crystal; space group; case; functional; result; measured
21R-carborundum; R3m; biaxial ε∥ = -2%, (0001) plane; EDIP (force field); volume 10.1 Å³/atom; unstrained SiC (P3m1): volume 10.34 Å³/atom (diffraction)
InGaO3; R-3; ε = +1% along [1-100], all other strain components zero; PBE; calculated band gap 1.61 eV; unstrained InGaO3 (β-Ga2O3 type, C2/m): band gap 3.3 eV (approximate)
La2ScInO6; Fm-3m; -; PBEsol; formation energy -2.88 eV/atom; -
Mg3ZnS4; Pm-3m; -; PBEsol; volume 17.0 Å³/atom; -
RhCoAl2; P4/mmm; uniaxial strain ∥ [100]: +0.75%; MACE-MPA-0 (machine-learned potential); "energy relative to the unstrained cell 0.630 meV/atom; uniaxial stress, positive in tension 2.123 GPa"; -
α2-trititanium aluminide; -; biaxial ε∥ = -2.25%, (0001) plane; PBEsol; lowest optical phonon at the zone centre (negative if imaginary) 143.4 cm⁻¹; -
Ti5CN4; R-3m; biaxial ε∥ = -1%, (0001) plane; PBEsol; strain normal to the (0001) plane 0.664 %; -
IrCo3GeSi3; R3; +3% uniaxial strain along [11-20], other dimensions held; PBEsol; calculated band gap 0.00 eV; -
HfSi2C3; I-4m2; -; PET-OMat-S (machine-learned potential); "shear modulus (Hill average) 50.14 GPa; Young's modulus (Hill average) 137.6 GPa; elastic constant C11 365.8 GPa; elastic constant C12 42.07 GPa; elastic constant C13 123.3 GPa; elastic constant C33 308.1 GPa"; -
hexagonal close-packed elemental lithium; -; biaxial ε∥ = +1.2%, (11-20) plane; PBEsol; "density of states within about 0.2 eV of the Fermi level 0.493 states/eV per atom; mean Fermi velocity 7.888 10⁵ m/s; energy relative to the unstrained cell 0.464 meV/atom; mean in-plane stress, positive in tension 0.283 GPa"; -
KNaFeF4; I4mm; -; PBEsol; "lattice constant a 4.132 Å; lattice constant c 12.10 Å; density 3.119 g/cm³; mean distance to the nearest neighbour 2.118 Å; shortest distance from Na to its first shell of neighbours 2.370 Å; longest distance from Na to its first shell of neighbours 2.933 Å"; -
ZrW2; Fd-3m; biaxial ε∥ = +0.75%, (001) plane; r2SCAN; volume 18.5 Å³/atom; unstrained ZrW2 (Fd-3m): volume 18.40 Å³/atom (diffraction)